Computed values

compound; symmetry; system; theory; cell volume per atom [A^3/atom]; experimental value
orthorhombic AlGaBSb₃; Imm2, no. 44; -; DFT (r2SCAN); 25; -
rhombohedral SnIn₂CaO₆; R3, no. 146; P = 9 GPa; PET-OMat-S (machine-learned potential); 13; -
Ba6MoWO12; R-3; -; mBEEF; 19; -
trigonal magnesium carbonate; P321, no. 150; +1% [0001] uniaxial strain; MS0; 9; unstrained MgCO3 (R-3c): volume 9.30 Å³/atom (diffraction)
tetragonal Ga₃PtCo₂; P4/mmm, no. 123; -; r2SCAN+rVV10; 12; -
cubic CaSrBa₂; F4̄3m, no. 216; -; DFT (r2SCAN); 56; -
monoclinic AgFrF₅; C2/m, no. 12; ε_biax = +2% in the (010) plane; hybrid DFT (HSE06); 20; -
orthorhombic AsNO; I2₁2₁2₁, no. 24; -; SCAN; 15; -
Sn4S7Te; R3m; -; DFT (PBEsol); 24; -
tetragonal CuAgSrSi₂; I4̄m2, no. 119; -; DFT-LDA; 18; -
MgZrN2; R-3m; -2% biaxial strain in the (0001) plane; PET-OMat-S (machine-learned potential); 11; -
VRu2; Immm; +0.8% biaxial strain in the (100) plane; MACE-MPA-0 (machine-learned potential); 14; -